formula  space group  system  method  result  experiment
HgS (mercury sulfide)  P63mc  -  DFT (PBEsol)  calculated density 7.564 g/cc; mean nearest-neighbor separation 2.549 angstrom; cell length a 4.165 angstrom; c 13.60 angstrom; average distance from the Hg site to its 4 nearest neighbors 2.550 angstrom  HgS (cinnabar, P3121): density = 8.187 g/cm³ (298 K, X-ray density)
intermetallic TaMo3  Cmmm  -  DFT (PBEsol)  average DOS within approximately ±0.2 eV of the Fermi level 0.459 states/eV per atom; ⟨vF⟩ 7.007 10⁵ m/s; GH 114.5 GPa; VRH Young's modulus 300.1 GPa; Voigt-Reuss-Hill Poisson ratio ν_VRH 0.310; longitudinal sound speed in the polycrystalline material 5.823 km s⁻¹  -
CaTl  R-3m  -  PET-OMAD-S (machine-learned potential)  GH 15.76 GPa; VRH Young's modulus 41.05 GPa; C11 42.74 GPa; C12 30.58 GPa; C44 29.17 GPa; Voigt-Reuss-Hill Poisson ratio ν_VRH 0.302  -
D022 TiAl3  -  -  DFT (PBEsol)  Debye temperature from elastic constants 679.7 K  Debye temperature = 681 K (single crystal, 295 K, from elastic constants, ultrasonic velocities)
Si3GeO8  Immm  -  rigid-ion Morse (force field)  alloy formation enthalpy from the P42/mnm parent compounds GeO2 and SiO2 13.33 meV per atom  -
MgZnSe2 (magnesium zinc selenide)  P3m1  -  PBEsol+D3  electron effective mass m* 0.13 m_e  -
LuAuGe  P63mc  at 4 GPa  DFT (PBEsol)  cell length a 4.344 angstrom; c 6.897 angstrom; calculated density 13.10 g/cc; mean nearest-neighbor separation 2.681 angstrom; shortest Lu–neighbor distance in the first coordination shell 2.877 angstrom; largest Lu–ligand distance in the first coordination shell 3.449 angstrom  LuAuGe (P63mc) at ambient pressure: a = 4.377, c = 7.117 Å (single crystal, 295 K, single-crystal X-ray diffraction)
NaInO2  R-3m  -0.5% uniaxial strain along [0001]  mBJ  electron effective mass m* 0.43 m_e  -